Simulation summary

| crystal | symmetry | system | theory | result | experiment |
|---|---|---|---|---|---|
| RbTe₂O₄Cl | P4/mmm, No. 123 | - | r2SCAN+rVV10 | ΔE_f -1.22 eV/atom | - |
| (010) SrPa₂Ir₃ surface | Cmcm, No. 63 | - | r²SCAN | specific surface energy 0.35 J m-2 | - |
| Cu: the Cu(111) surface with 1 O and 1 Si added, structure eebff7 | - | - | r²SCAN | energy relative to the starting structure -0.21 eV | - |
| eulytine (Bi₄Si₃O₁₂) | - | - | r²SCAN | self-trapping energy E_ST of a hole 0.26 eV; self-trapped hole (STH) level above E_v 0.82 eV | - |
| NaCaAs | Pnma, No. 62 | hydrogen in an interstitial position | r2SCAN+rVV10, against HSE06's band edges | donor CTL below the CB minimum 1.12 eV; H_i acceptor level above the VBM 0.73 eV; deepest defect level measured from the nearest band edge 0.73 eV | - |
| SiO₂ | P3₁21, No. 152 | - | r2SCAN+rVV10 | mean atomic volume 12.3 A^3/atom | volume 12.56 Å³/atom (diffraction) |
| Sc₅Sn₄O₈F₇ | P1, No. 1 | - | r2SCAN+rVV10 | calculated electronic band gap 2.10 eV | - |
| (111) CaF2-type NiSi₂ surface | - | - | RPBE | E_ads(O) from RPBE 0.39 eV | - |
| (110) seligmannite PbCuAsS₃ surface | - | - | HSE06, with the vacuum from r2SCAN+rVV10 | ionisation energy calculated with HSE06 5.65 eV; hybrid-functional (HSE06) electron affinity at the most stable facet 3.97 eV | - |
| LuCdO(BO3) | Pnma | - | r²SCAN | net magnetic moment μ 0.00 μB/atom | - |
| AlMoReO₈ | Cm, No. 8 | - | r²SCAN | ΔE_f -2.20 eV/atom | - |
| HfOS | P2₁3, No. 198 | - | TASK | calculated TASK band gap indirectness (E_dir − E_g) 0.74 eV | - |